DFT results

NbN in I41md, tetragonal
functional: PBE
volume: 10.9 Å³ per atom
experiment: NbN (Fm-3m): volume 10.52 Å³/atom (diffraction)

InGaSb2N4 in Pm, monoclinic
functional: r2SCAN
volume: 16.5 Å³ per atom

AuCu3-type YSn3 in Pm-3m
functional: PET-OMat-S (machine-learned potential)
volume: 26.4 Å³ per atom

Ti5C2N3 in R-3m, rhombohedral
functional: PBE
volume: 9.8 Å³ per atom

Cs2NaAuCl6 in I4/mmm, tetragonal, under biaxial strain of +2.4% in the (110) plane
functional: PBE
volume: 34.0 Å³ per atom

NaPb5 in P-421m, tetragonal
functional: r2SCAN
volume: 33.5 Å³ per atom

Nb2W2SSe7 in P3m1, trigonal, under 2 GPa pressure
functional: r2SCAN+D3(BJ)
volume: 20.1 Å³ per atom

ScHf2TaO8 in I-4
functional: PBEsol
volume: 10.7 Å³ per atom

SnHgSTe in Pmm2, orthorhombic
functional: r2SCAN
volume: 28.3 Å³ per atom

ReFeAs in P-62m, hexagonal, under 2.5 GPa pressure
functional: PBE
volume: 13.1 Å³ per atom

ordered KCl0.5Br0.5 in P4/mmm, tetragonal
functional: PBE+D3
volume: 35.1 Å³ per atom

CuCd4P3 in P-6m2, hexagonal, under 1 GPa pressure
functional: PET-OMat-S (machine-learned potential)
volume: 20.7 Å³ per atom